First-principles data

When the (10-10) surface of wurtzite MgTe (space group P63mc) (4.0 Å film) is calculated with HSE06@PBE, the computed smallest direct gap is 3.646 eV. Experimentally, bulk MgTe (β, wurtzite, P63mc) has a band gap of 3.49 eV (direct).

We ran HSE06@PBE on a (11-20) slab of Al2PAs (space group P3m1, no. 156) (d_slab = 15.7 Å) and found that its computed smallest direct gap is 2.343 eV.

When BaCO3 (space group R3m, no. 160) is calculated with DFT-PBE, the computed smallest direct gap is 4.541 eV.

We ran PBE0@PBE on PbSe (space group Cmcm, no. 63) and found that its computed smallest direct gap is 1.716 eV. In the lab, PbSe (rocksalt, Fm-3m) shows a smallest direct gap of 0.29 eV (300 K).

When the (0001) surface of hexagonal diamond Si (space group P63/mmc) (9.5 Å film, hydrogen-capped) is calculated with GLLB-SC, the computed smallest direct gap is 2.188 eV. Measurements on bulk Si (phase not stated) find a smallest direct gap of 3.4 eV (4.2 K, at the Γ point).

We ran DFT-PBEsol on a (10-10) slab of hexagonal ZnSe (d_slab = 10.3 Å) and found that its computed smallest direct gap is 1.701 eV. In the lab, bulk ZnSe (wurtzite, P63mc) shows a band gap of 2.8 eV (300 K, direct).

We ran DFT-PBE on a (11-20) slab of Cd4SeTe3 (space group R3m, no. 160) (d_slab = 4.6 Å) and found that its computed smallest direct gap is 1.891 eV.

When a (110) slab of CaSrPBr (space group P4/mmm, no. 123) (d_slab = 12.3 Å) is calculated with hybrid DFT (HSE06), the computed smallest direct gap is 1.181 eV.

We ran AM05 on the (11-20) surface of SbAs (space group R3m) (8.1 Å film) (remark: doubtful: the gap is so narrow that the bands may be crossed or inverted) and found that its computed smallest direct gap is 0.321 eV.

We ran DFT-PBEsol on B1 AlN and found that its computed smallest direct gap is 5.653 eV. Measurements on AlN (F-43m) find a smallest direct gap of 5.93 eV (film, spectroscopic ellipsometry).

We ran DFT (r2SCAN) on BaMgC2O6 (space group R-3m) and found that its computed smallest direct gap is 4.808 eV.

We ran PBE+D3(BJ) on alpha-CsCl (space group Pm-3m, no. 221) and found that its computed smallest direct gap is 5.352 eV. Experiment gives it a band gap of 8.3 eV (CsCl type, mostly low-temperature values).

When WSTe (space group R3m) is calculated with DFT-PBE, the computed smallest direct gap is 1.424 eV.

We ran HSE06@PBE on In2AlP3 (space group Imm2) and found that its computed smallest direct gap is 2.121 eV.

We ran PBE0@PBE on rock-salt TlBr (space group Fm-3m) and found that its computed smallest direct gap is 3.649 eV. As measured, TlBr (Pm-3m) has a smallest direct gap of 3.05 eV (optical).

We ran WC on a (001) slab of scheelite-type WSrO4 (d_slab = 11.8 Å) and found that its computed smallest direct gap is 4.301 eV.

We ran HSEsol on a (11-20) slab of InScO3 (space group R3c, no. 161) (d_slab = 10.8 Å) and found that its computed smallest direct gap is 3.407 eV.

We ran DFT (r2SCAN) on the (110) surface of rock-salt CaSe (space group Fm-3m) (10.4 Å film) and found that its computed smallest direct gap is 2.117 eV. Measurements on bulk CaSe (NaCl structure, Fm-3m) find a smallest direct gap of 4.9 eV (2 K, at X).

We ran DFT (LDA) on a (11-20) slab of SnSi3 (space group P3m1, no. 156) (10.0 Å layer with hydrogen surface passivation) and found that its computed smallest direct gap is 1.519 eV.

When a (11-20) slab of InCuTe2 (space group P3m1, no. 156) (d_slab = 4.4 Å) is calculated with hybrid DFT (HSE06), the computed smallest direct gap is 1.909 eV. When InCuTe2 (I-42d) is measured, the band gap is 0.97 eV (single crystal, 300 K, direct, n-type, In-annealed, optical absorption).

We ran PBE+D3(BJ) on In2SeS (space group P-3m1, no. 164) and found that its computed smallest direct gap is 0.585 eV.

We ran HSE06@PBE on CdSrF4 (space group R-3m, no. 166) and found that its computed smallest direct gap is 6.682 eV.

When a (001) slab of Ge (13.0 Å layer with hydrogen surface passivation) is calculated with DFT-PBE, the computed smallest direct gap is 0.652 eV.

We ran HSE06@PBE on Li3N (space group P6/mmm, no. 191) and found that its computed smallest direct gap is 2.310 eV.

When Ga2In2Se3Te (space group Pm, no. 6) is calculated with PBE+D3(BJ), the computed smallest direct gap is 0.291 eV.

We ran DFT (r2SCAN) on a (001) slab of rock-salt AgBr (space group Fm-3m, no. 225) (d_slab = 14.6 Å) and found that its computed smallest direct gap is 2.658 eV. In the lab, bulk AgBr (phase not stated) shows a smallest direct gap of 4.44 eV (4.2 K, exciton peak plus binding energy, optical absorption).

We ran hybrid DFT (HSE06) on 3C-SiC (space group F-43m, no. 216) and found that its computed smallest direct gap is 5.747 eV. Measurements on it find a smallest direct gap of 6.0 eV (cubic, 300 K).

We ran HSE06@PBE on the (110) surface of ZnTe (space group F-43m) (8.7 Å film) and found that its computed smallest direct gap is 2.619 eV. Experimentally, bulk ZnTe (F-43m) has a band gap of 2.39 eV (2 K).

We ran PBE0@PBE on a (10-10) slab of 2H-ZnS (d_slab = 9.8 Å) and found that its computed smallest direct gap is 4.261 eV. In experiments on bulk ZnS (2H, P63mc), the band gap is 3.91 eV (2 K, gap at Gamma).

When a (010) slab of GeSi2N4 (space group P21/m, no. 11) (d_slab = 4.4 Å) is calculated with PBEsol+D3, the computed smallest direct gap is 0.739 eV.

We ran PBE0@PBE on an isolated sheet of Ga2TeSe (space group P-3m1, no. 164) (2-layer slab) and found that its computed smallest direct gap is 2.405 eV. When GaTe0.5Se0.5 (alloy, monoclinic, C2/m) is measured, the band gap is 1.8 eV (nanostructure, photoluminescence).

We ran DFT (LDA) on the (001) surface of SnGe (space group Pmma) (6.2 Å film, hydrogen-capped) and found that its computed smallest direct gap is 0.947 eV.